First-principles data

Calculations on MnPtNi$_{6}$ [P4/mmm] with DFT (PBEsol) yield an a of 3.554 Å, a c lattice constant of 7.118 Å, a mass per unit volume of 11.12 g cm⁻³, an average nearest-neighbor distance ⟨d$_{NN}$⟩ of 2.486 Å, a minimum distance from Ni to its nearest neighbors of 2.477 Å and a longest Ni bond length in the first coordination shell of 2.553 Å. With DFT (PBEsol), we obtain for TaRuCoAl [P4mm] a basal-plane resistivity scaling figure of merit (ρ$_{0λ}$) of 10.05 10⁻¹⁶ Ω m², a ρλ along the c-axis of 49.43 10⁻¹⁶ Ω m², a VRH Poisson's ratio of 0.314, a polycrystalline P-wave velocity of 5.606 km/s, a shear sound speed (polycrystalline) of 2.920 km/s and a Debye temperature derived from elastic moduli of 407.2 K. Calculations on Ge$_{3}$Si$_{5}$ [Cm] with PBE0 yield a calculated smallest direct gap of 2.222 eV. Calculations on Mg$_{3}$HgS$_{4}$ [P3m1] with SCAN yield a calculated bandgap of 1.66 eV. With PET-MAD-S 1.6 (machine-learned potential), we obtain for Pb$_{2}$CGe [Cm] ((100) in-plane biaxial strain of -2%) a strain energy per atom of 4.992 meV atom⁻¹ and an average in-plane normal stress (+ tensile, − compressive) of -1.647 GPa. With MACE-MPA-0 (machine-learned potential), we obtain for In$_{3}$P$_{2}$Sb [I$\bar{4}$m2] (with the lattice vectors of In$_{3}$As$_{2}$Sb) (remark: without LO-TO splitting) a highest-frequency Γ mode without LO–TO splitting of 273 cm-1. Measurements on In3P2Sb (alloy, F-43m) find a highest zone-centre phonon of 295 cm⁻¹ (film, room-temperature Raman scattering). With DFT (PBE), we obtain for In$_{2}$AlGaS$_{6}$ [P1] an effective mass of electrons of 0.26 m0. With DFT (PBE), we obtain for HfNbO4 [P-4m2] (at 1.5 GPa) an a of 3.571 Å, a c lattice constant of 5.123 Å, a mass per unit volume of 8.524 g cm⁻³, an average nearest-neighbor distance ⟨d$_{NN}$⟩ of 2.051 Å, a minimum distance from Hf to its nearest neighbors of 2.061 Å and a longest Hf bond length in the first coordination shell of 2.061 Å. With hybrid DFT (HSE06), we obtain for ScInAl$_{2}$As$_{4}$ [P3m1] a calculated smallest direct gap of 1.815 eV. With SevenNet-0 (machine-learned potential), we obtain for Ni2GeSi [P21/m] a bulk modulus K of 148 GPa. Calculations on HZO (HfZrO$_{4}$) [P$\bar{4}$m2] ([001], [110] shear strain component = +1.2%) with HSE06@PBE yield a calculated smallest direct gap of 6.406 eV. With PBE+D4, we obtain for rhombohedral KO$_{3}$I a calculated smallest direct gap of 2.098 eV. In experiments on KO3I (P1), the optical gap is 4.02 eV (single crystal, 298 K, optical absorption edge).